Calculated properties

compound & symmetry & system & experiment & method & remark & result \\
\hline
β-InGaO3 (100) & - & 12.7 Å film & - & PBEsol & - & surface energy 0.50 J/m² \\
LaBiO3 & R3c & Sn-for-Bi substitution, 1 in 6 & - & PBEsol & - & ΔE_sub 0.31 eV \\
ScTiCo4 & F-43m & - & - & PBEsol & - & density of states within about 0.4 eV of the Fermi energy 1.332 states/eV per atom; spin polarization near EF -29.75 %; largest atomic spin magnetic moment 0.754 Bohr magnetons \\
SnCuO2 & P4mm & - & - & rVV10 & - & mean atomic volume 15.9 Å³/atom \\
beta-trisilicon tetranitride (0001) & - & 5.8 Å film & Si3N4 (amorphous): electron affinity 2 eV & PBE & - & CBM depth below vacuum 3.88 eV \\
NbSn2S6 & P-3m1 & P substituting for S (site 3 of 3), 1 in 24 & - & r²SCAN+D3(BJ) & - & lattice parameter a 3.574 Å; c 17.64 Å; mean distance between the dopant and its 3 nearest neighbours 2.469 Å; volume change per atom -0.044 % \\
ZrTiSi2 (010) & Pmc2_1 & 5.2 Å film & - & PBE & - & surface energy 2.25 J/m² \\
GeSiO4 (110) & C222_1 & 10.2 Å film & - & PBE & - & calculated Eg (direct) 4.009 eV \\
MoO2 & Fd-3m & (001) surface, 6.1 Å film & - & r2SCAN & - & density of states within about 0.2 eV of the Fermi energy 0.349 states/eV per atom \\
PbBi (110) & P4/mmm & 5.0 Å film & - & PBEsol & doubtful: it includes the strain energy of another functional's geometry & surface energy 0.37 J/m² \\
In4O3Te3 (010) & Cm & 6.3 Å film & - & LDA & - & ionization potential 5.55 eV \\
InGaS2 & R3m & nanosheet, 1 layer & - & PET-OMAD-S+D3(BJ) (machine-learned potential) & - & cleaving energy 0.46 J/m² \\
bcc elemental sodium & - & - & plasma energy 5.71 eV (bcc, optical) & PBE & - & density of states within about 0.4 eV of the Fermi energy 0.469 states/eV per atom; intraband plasma frequency ωp (isotropic average) 6.018 eV; orientationally averaged ρλ figure of merit 14.05 10⁻¹⁶ Ω m² \\
WSSe & P-3m1 & nanosheet, 2 layers & - & HSEsol & - & CBM depth below vacuum 4.21 eV \\
α-copper indium selenide (110) & - & 8.2 Å film & CuInSe2 (I-42d): electron affinity 4.58 eV & PBE & - & CBM depth below vacuum 4.29 eV \\
CdZnSe2 (11-20) & P3m1 & 6.2 Å film & - & LDA & doubtful: it includes the strain energy of another functional's geometry & surface energy 0.49 J/m² \\
Nb2CN (11-20) & P-6m2 & 7.4 Å film & - & optB88-vdW & - & workfunction 4.34 eV \\
CuPt-ordered InGaAs2 (11-20) & R3m & 10.4 Å film & Ga0.5In0.5As (alloy, F-43m): band gap 0.72 eV (polycrystal, 300 K, direct, n = 5e16 to 2.5e18 cm-3, photoconductivity) & r2SCAN & - & calculated Eg (direct) 1.129 eV \\
Pt12GaGeSn2 & I4/mmm & - & - & PET-OMat-S (machine-learned potential) & - & frequency of the highest optical mode at Γ in the computed cell 181.8 cm⁻¹; mixing enthalpy with respect to P4/mmm Pt6GaSn and P4/mmm Pt6GeSn -4.844 meV/atom \\
ilmenite-type MgGeO3 & R-3 & - & MgGeO3 (Pbca): optical gap 5.68 eV (polycrystal, 295 K, diffuse reflectance) & r2SCAN & - & calculated bandgap energy 4.86 eV \\
MgCdSn2O6 & R3 & Ga-for-Sn substitution (site 1 of 2), 1 in 8 & - & PBEsol & - & M_tot per cell 0.999 Bohr magnetons; largest atomic spin magnetic moment 0.087 Bohr magnetons \\
Ag2CuAl2 & - & (001) film, about 9 Å thick ({110} on the underlying tetragonal axes), with Pt for the outermost Ag & - & PBEsol & - & density of states within about 0.2 eV of the Fermi energy 0.410 states/eV per atom \\
HfIr3 & Pm-3m & neutral Ir antisite on the Hf site, 32-atom cell & - & PBE & - & density of states within about 0.4 eV of the Fermi energy 0.696 states/eV per atom \\
NbCoTe2 & P2_1/c & nanosheet, 1 layer & - & r2SCAN & - & workfunction 4.50 eV \\
Hf4Tl2Sn & Cmmm & - & - & PET-OMat-S (machine-learned potential) & - & bulk modulus B0 102 GPa \\
Ti4CN3 & Pm-3m & - & - & LDA & - & mean atomic volume 9.2 Å³/atom \\
Zr4MoC5 & R-3m & neutral missing C atom (site 3 of 3), 30-atom cell & - & PBE & - & mean outward relaxation of the nearest neighbours around the defect 0.194 Å; largest host-atom relaxation distance 0.302 Å \\
α-cristobalite SiO2 & P41212 & neutral H interstitial, 24-atom cell & undoped SiO2 (amorphous, fused silica): band gap 9.0 eV (298 K) & PBEsol & - & calculated largest eigenvalue gap in the neighborhood of the Fermi level 3.154 eV; calculated highest occupied to lowest unoccupied eigenvalue gap 3.154 eV \\
BaPd2As2 & P2/m & neutral Ba vacancy, 30-atom cell, from the pure elements & - & PBE & doubtful: it includes the strain energy of another functional's geometry & formation enthalpy 3.28 eV \\
RbNaTiF6 & F-43m & (110) surface, 12.0 Å film & - & PBE & - & surface energy 0.26 J/m² \\
gallium(III) arsenide & P-3m1 & neutral missing As atom, 36-atom cell & - & PBE & - & density of states within about 0.4 eV of the Fermi energy 0.435 states/eV per atom \\
B3 aluminium antimonide & - & - & volume 28.86 Å³/atom (diffraction) & PBE+D3(BJ) & - & mean atomic volume 29.3 Å³/atom \\